{"compound": "ordered In0.6Al0.4P0.8As0.2(11-20) slab", "space_group": "R3m, no. 160", "system": "6.1 Å thick layer", "method": "LDA", "calculated bandgap [eV]": 0.5}
{"compound": "orthorhombic Sb2Se3", "system": "two-dimensional crystal, layer count 1", "method": "HSE06@PBE", "calculated bandgap [eV]": 1.3, "measured": "bulk Sb2Se3 (orthorhombic, Pnma): band gap 1.2 eV (0 K, approximate)"}
{"compound": "ordered GeS0.5Se0.5", "space_group": "Pmc21, no. 26", "method": "HSE06@PBE", "calculated bandgap [eV]": 1.5, "measured": "GeS0.5Se0.5 (alloy, Pnma): band gap 1.38 eV (polarised absorption and photoreflectance)"}
{"compound": "ordered BiSbTe2.75Se0.25", "space_group": "Pm, no. 6", "method": "HSE06", "calculated bandgap [eV]": 0.4}
{"compound": "ordered InTe0.5Se0.5", "space_group": "R3m, no. 160", "system": "two-dimensional crystal, layer count 1", "method": "PBE0@PBE", "calculated bandgap [eV]": 2.5}
{"compound": "LiGeSi", "space_group": "R3m", "system": "(11-20) surface, 7.7 Å film", "method": "RPBE+D3", "calculated bandgap [eV]": 0.0}
{"compound": "TiW2CN2(11-20) slab", "space_group": "P-6m2, no. 187", "system": "8.6 Å thick layer", "method": "r2SCAN", "calculated bandgap [eV]": 0.0}
{"compound": "fluorite-type MgF2", "method": "LDA", "calculated bandgap [eV]": 6.1, "measured": "MgF2 (P42/mnm): band gap 12.4 eV (reflectance)"}
{"compound": "Ta3WMo2", "space_group": "Amm2", "system": "(010) surface, 8.0 Å film", "method": "r2SCAN", "calculated bandgap [eV]": 0.0}
{"compound": "RuSi", "space_group": "R-3m, no. 166", "method": "PBE", "calculated bandgap [eV]": 0.0, "measured": "RuSi (P213): band gap 0.26 eV (electrical transport)"}
{"compound": "Al2NP(11-20) slab", "space_group": "R3m, no. 160", "system": "5.2 Å thick layer", "method": "rSCAN", "calculated bandgap [eV]": 1.1}
{"compound": "Na2HF", "space_group": "P4/mmm, no. 123", "method": "PBE", "calculated bandgap [eV]": 3.7}
{"compound": "1T-HfS2", "space_group": "P-3m1", "system": "sheet, 5 layers", "method": "vdW-DF-cx", "calculated bandgap [eV]": 0.9, "measured": "bulk HfS2 (P-3m1): band gap 2.02 eV (300 K, transmittance and thermoreflectance)"}
{"compound": "1H-CaAlSi(11-20) slab", "system": "10.5 Å thick layer", "method": "r2SCAN", "calculated bandgap [eV]": 0.0, "measured": "bulk CaAlSi (P-6m2): band gap 0 eV (a metal, no gap)"}
{"compound": "Nb3Al8", "space_group": "C2/m", "system": "(110) surface, 10.6 Å film", "method": "PBE", "calculated bandgap [eV]": 0.0}
{"compound": "ScIn3AlGaN6", "space_group": "Cm", "method": "PBEsol", "calculated bandgap [eV]": 1.0}
{"compound": "PbSnS2", "space_group": "Amm2, no. 38", "system": "two-dimensional crystal, layer count 2", "method": "GLLB-SC", "calculated bandgap [eV]": 1.6, "measured": "bulk PbSnS2 (Pnma): optical gap 1.05 eV"}
{"compound": "MgFeF4(100) slab", "space_group": "Cmmm, no. 65", "system": "6.7 Å thick layer", "method": "HSEsol", "calculated bandgap [eV]": 3.6}
{"compound": "β-MoSi2(11-20) slab", "system": "3.8 Å thick layer", "method": "HSE06", "calculated bandgap [eV]": 0.0}
{"compound": "fcc Ir(001) slab", "system": "7.7 Å thick layer", "method": "PBEsol", "calculated bandgap [eV]": 0.0, "measured": "bulk Ir (Fm-3m): band gap 0 eV (a metal, no gap)"}
{"compound": "HfZrCu(100) slab", "space_group": "I4mm, no. 107", "system": "4.7 Å thick layer", "method": "PBEsol", "calculated bandgap [eV]": 0.0}
{"compound": "chalcopyrite NaPN2", "space_group": "I-42d, no. 122", "method": "r2SCAN", "calculated bandgap [eV]": 5.3}
{"compound": "GaS", "space_group": "R-3m, no. 166", "system": "two-dimensional crystal, layer count 2", "method": "PBE+D3(BJ)", "calculated bandgap [eV]": 2.0, "measured": "GaS (3-layer polytype, R-3m): band gap 2.55 eV (film, room-temperature photoluminescence)"}
{"compound": "Ge2Si", "space_group": "I4/mmm, no. 139", "system": "two-dimensional crystal, layer count 4", "method": "LDA", "calculated bandgap [eV]": 0.0}